Crystal, Space group, Case, Functional, Remark, Result, lab value
CdHgSe2, P-4m2, -4.5% biaxial strain in the (001) plane, Stillinger-Weber (force field), -, lowest Γ-point phonon frequency excluding acoustic modes (imaginary reported as negative) 82.12 cm⁻¹, -
hexagonal zinc selenide, -, "+1.5% biaxial strain in the (0001) plane, other dimensions held", PBEsol, doubtful, low-frequency dielectric constant 10.4, "unstrained ZnSe (zincblende, F-43m): static permittivity = 9.2"
BaSrTi2O6, R3m, -, PBE, -, formation energy -3.14 eV/atom, -
monoclinic In₄AlGaSe₃S₃, Cm, "+2% biaxial strain in the (001) plane, other dimensions held", PBE+D3(BJ), -, average distance from each atom to its closest neighbor 2.561 Å; distance from selenium to the closest atom in its first coordination shell 2.664 Å; longest Se bond length in the first coordination shell 2.700 Å, -
cubic NbMo, Pm-3m, -, LDA, -, electronic DOS in a window of about ±0.2 eV centered on the Fermi energy 0.581 states/eV per atom; mean Fermi velocity ⟨v_F⟩ 8.430 10⁵ m/s, -
tetragonal Pb₂ZnSSe₂, I-4m2, on the lattice of Cd2ZnSSe2, r²SCAN, -, lowest Γ-point phonon frequency excluding acoustic modes (imaginary reported as negative) -100.2 cm⁻¹, -
hexagonal TaPbS₂, P6₃/mmc, -, r²SCAN, -, electronic DOS in a window of about ±0.2 eV centered on the Fermi energy 0.309 states/eV per atom, -
monoclinic HfTa₂TiO₈, Pm, at 8 GPa, rSCAN, -, magnetic moment 0.08 Bohr magnetons per atom, -
triclinic HfZrN₂, P-1, -, SevenNet-l3i5 (machine-learned potential), -, volume per atom 12.0 Å³/atom, -
SnSi2, Imma, at 3 GPa, PBEsol, -, lattice constant a 3.958 Å; lattice constant b 12.18 Å; c 5.756 Å; crystallographic density D_x 4.186 g/cm3; average distance from each atom to its closest neighbor 2.400 Å; average distance from the Sn site to its 4 nearest neighbors 2.647 Å, -
low cristobalite (silica), -, "+3% biaxial strain in the (110) plane, other dimensions held", HSE06, -, calculated minimum direct band gap 7.498 eV, "unstrained SiO2 (P42/mnm): optical gap = 8.75 eV (single crystal, 290 K, optical absorption threshold)"
monoclinic Au₃In₂Sn, C2/m, -, PBE, doubtful: it relaxed to a cell whose proportions differ from the given one's by over 8%, formation energy -0.06 eV/atom, -
trigonal BaCd₂P₂, P-3m1, -0.8% biaxial strain in the (0001) plane, PBEsol, -, m_e* 0.07 mₑ, -
cubic Be₆Mn₂FeNi₂₀, Fm-3m, -, PBE, -, magnetic moment 0.49 Bohr magnetons per atom, -
CdSc2Te4, I-4, -, r²SCAN, -, formation energy -0.98 eV/atom, -
rhombohedral HgZnTe₂, R3m, +1.2% biaxial strain in the (11-20) plane, Stillinger-Weber (force field), without LO-TO splitting, highest phonon wavenumber at q = 0 (without LO–TO splitting) 263 cm⁻¹, -
LiCrO2, C2/m, -, PBE+U, -, calculated electronic band gap 2.75 eV, -
hexagonal HfV, P-6m2, at 5 GPa, LDA (VWN), -, electronic DOS in a window of about ±0.2 eV centered on the Fermi energy 1.568 states/eV per atom; mean Fermi velocity ⟨v_F⟩ 2.260 10⁵ m/s; degree of spin polarisation around E_F 24.34 %; maximum site-projected spin moment 0.770 μ_B, -
MnZnTe2, Pnnm, -, LDA, -, volume per atom 20.4 Å³/atom, -
monoclinic Sn₂Ge₃Si₃, Pm, -, PBE, -, formation energy 0.11 eV/atom, -
rhombohedral barium titanate, -, -, r²SCAN, doubtful: it includes the strain energy of another functional's geometry, relative total energy (P4mm phase taken as zero) -0.80 meV atom⁻¹, -
monoclinic HfGeSi₂O₈, C2, -, PBEsol, doubtful, lattice constant a 7.427 Å; lattice constant b 7.392 Å; c 7.346 Å; average distance from the Hf site to its 4 nearest neighbors 1.943 Å, -
hexagonal W₂SeTe₃, P-6m2, P3m1 order with 15% unlike pairs, PET-OMat-S+D3(BJ) (machine-learned potential), -, volume per atom 23.2 Å³/atom, -
trigonal In₂GaP₂As, P3m1, -, PET-OMat-S (machine-learned potential), -, volume per atom 25.6 Å³/atom, -
triclinic La₃Y₃TaNbO₁₄, P1, -1.6% biaxial strain in the (001) plane, SevenNet-0 (machine-learned potential), -, volume per atom 14.1 Å³/atom, -
CdZn5S3Se3, Cm, -0.5% biaxial strain in the (001) plane, Stillinger-Weber (force field), -, volume per atom 22.1 Å³/atom, -
monoclinic Cu₂OSe, C2, -, PBE, -, electronic DOS in a window of about ±0.2 eV centered on the Fermi energy 0.418 states/eV per atom; mean Fermi velocity ⟨v_F⟩ 4.820 10⁵ m/s, -
Ga4SeS3, P3m1, -0.8% biaxial strain in the (0001) plane, PBE+D3(BJ), -, volume per atom 22.2 Å³/atom, -
cubic ZrZn₃, Fm-3m, -, PBE, -, crystallographic density D_x 7.250 g/cm3; average distance from each atom to its closest neighbor 2.775 Å; lattice constant a 6.409 Å; average distance from the Zn site to its 12 nearest neighbors 2.918 Å, -
orthorhombic Cs₂Pb₂Br₃I₃, Cmmm, -0.75% biaxial strain in the (010) plane, PBE0@PBE, -, calculated minimum direct band gap 2.386 eV, "Cs2Pb2Br3I3 (alloy, Pnma): band gap = 2.17 eV (film, 295 K, optical absorption)"
hexagonal YP (yttrium phosphide), P6₃/mmc, -, PBEsol, -, formation energy -1.38 eV/atom, "YP (NaCl type, Fm-3m): formation enthalpy = -73.7 kcal/mol"
PbSe (lead selenide), -, "isolated sheet, on the lattice of SnSe", PBE, -, ionization potential 4.35 eV, -